Computed values

GAM gives a sheet of ordered HfS1.5Te0.5 (remark: doubtful) an ionization potential of 5.08 eV.
r2SCAN+rVV10 predicts that Sb6S3Se2Te4 (Cm) (remark: doubtful: it includes the strain energy of another functional's geometry) has a formation energy of -0.20 eV/atom.
r2SCAN predicts that the (110) surface plane of Mg2Cr2O7 (C2/m) (14.8 Å thick film) has a surface energy of 0.61 J/m2.
PBEsol gives Y4AuAl3 (P4/mmm) a formation energy of -0.53 eV/atom.
BEEF-vdW predicts that the (11-20) surface of In4AlN3P2 (R3m) (7.3 Å film) has an electron affinity of 4.67 eV.
PBEsol predicts that the (001) surface plane of MnFe2 (Fmmm) (17.9 Å thick film) has a density of states within about 0.2 eV of the Fermi level of 1.213 states/eV per atom, a spin polarisation near the Fermi level of 35.98 % and a largest spin moment on one atom of 2.201 μB.
MVS gives Nb3PS6 (P2_1/m) a density of states within about 0.4 eV of the Fermi level of 0.420 states/eV per atom.
r2SCAN+rVV10+SOC gives rhenium incorporated on the silicon sublattice in CaF2-type NiSi2 (substituted fraction x = 1/32) (remark: doubtful) a substitution energy of 1.14 eV.
HSE12 predicts that a neutral As vacancy (site 1 of 2) in In3N2As (Cm) (36-atom cell) has a density of states within about 0.4 eV of the Fermi level of 0.081 states/eV per atom.
PBEsol gives GaAlNSb (Cc) an electron effective mass of 0.08 m_e.
PET-OMat-S (machine-learned potential) gives Ti3Ru2Au (P4/mmm) a shear modulus (Hill average) of 67.41 GPa, a Young's modulus (Hill average) of 179.0 GPa, an elastic constant C11 of 297.7 GPa, an elastic constant C12 of 105.7 GPa, an elastic constant C13 of 135.5 GPa and an elastic constant C33 of 219.1 GPa.
HSE06 gives rhombohedral Ni3C a volume of 9.5 Å³/atom.
HSE06 gives a neutral zirconium-on-aluminum antisite in Zr3CoPtNiAl3 (P3) (cell size N_atoms = 27) a density of states within about 0.4 eV of the Fermi level of 0.348 states/eV per atom.
HSE12s gives the (11-20) surface plane of BeZnTe2 (P3m1) (8.2 Å thick film) a computed smallest direct gap of 3.220 eV.
PBEsol predicts that SrTeO4 (C2/c) has a bulk modulus of 73 GPa.
As measured, GaS (3-layer polytype, R-3m) has a band gap of 2.55 eV (film, room-temperature photoluminescence). mBEEF gives vanadium incorporated on the gallium sublattice in GaS (R-3m) (substituted fraction x = 1/14) a computed widest gap near the Fermi level of 1.254 eV and a computed gap between filled and empty levels of 1.254 eV.
r2SCAN gives a sheet of ordered MoTe0.25Se0.5S1.25 (remark: doubtful) an electron affinity of 4.00 eV.
PBEsol predicts that Sr4SbAs (P4/mmm) has a density of states within about 0.4 eV of the Fermi level of 0.536 states/eV per atom.
WC predicts that selenium incorporated on the chlorine sublattice in CsAgBr2Cl (I4/mmm) (substituted fraction x = 1/6) (remark: doubtful: the moment doesn't fit the electron count, so bands are partly filled on this k-mesh) has a net spin moment of the cell of 0.776 μB and a largest spin moment on one atom of 0.468 μB.
LDA gives a (110) film of CaYIr (about 7 Å thick, with Mg for the outermost Ca) a density of states within about 0.2 eV of the Fermi level of 0.481 states/eV per atom.
PBEsol predicts that the (010) surface plane of Mo3GeSi5 (Imm2) (9.6 Å thick film) has a work function of 4.77 eV.
r2SCAN gives a neutral vacancy on the germanium sublattice in Mg2Rh3Ge2 (R-3m) (cell size N_atoms = 28) a mean outward shift of the defect site's first shell of neighbours of -0.027 Å and a largest shift of a host atom of 0.164 Å.
PBEsol gives MnCr2B4 (Immm) a magnetic moment of 0.17 μB/atom.
r2SCAN+SOC predicts that lead incorporated on the aluminum sublattice (site 4 of 4) in Mo3Al8 (C2/m) (substituted fraction x = 1/24) has a density of states within about 0.4 eV of the Fermi level of 0.171 states/eV per atom.
HSE06+D3 predicts that SbH4Br (P4/nmm) (remark: doubtful: the differences between the cells may be largely numerical noise or rounding) has an elastic constant C44 of 9.32 GPa.
BLYP predicts that In3Ga2ScN6 (Pmm2) (remark: doubtful: it includes the strain energy of another functional's geometry) has an energy of mixing from Ga5ScN6 and In5ScN6 in the Pmm2 structure of 27.59 meV/atom.
MACE-MPA-0 (machine-learned potential) predicts that Ba2Cu3Se2O2 (I4/mmm) (remark: without LO-TO splitting) has a highest zone-center phonon of 382 cm-1.
SevenNet-0 (machine-learned potential) gives a neutral H interstitial in Sn2GeS2Se4 (P3m1) (36-atom cell, from the pure elements) (remark: doubtful: it includes the strain energy of another functional's geometry) a formation energy of -0.15 eV.
r2SCAN gives Ba3Sc2Sb4 (C2/m) a lattice constant a of 18.22 Å, a lattice constant b of 4.760 Å and a lattice constant c of 8.500 Å.
HSE12s+SOC gives a (10-10) film of Ca2YGa6 (~13 Å thick ({11-20} of the parent hexagonal lattice), outermost Ca replaced by Cd) a computed band gap of 0.00 eV.
PBEsol gives a neutral vacancy on the tungsten sublattice (site 1 of 2) in Cr2TiW2N5 (P3m1) (relative to the pure elements, supercell of 40 atoms) (remark: doubtful: the cells may be in different spin or electronic states, so their differences needn't come from the stated change) a formation energy of 1.93 eV.
PBEsol predicts that a neutral Pd-on-In antisite in RhPdIn2 (P4/mmm) (32-atom cell, from the pure elements) has a formation energy of 0.25 eV.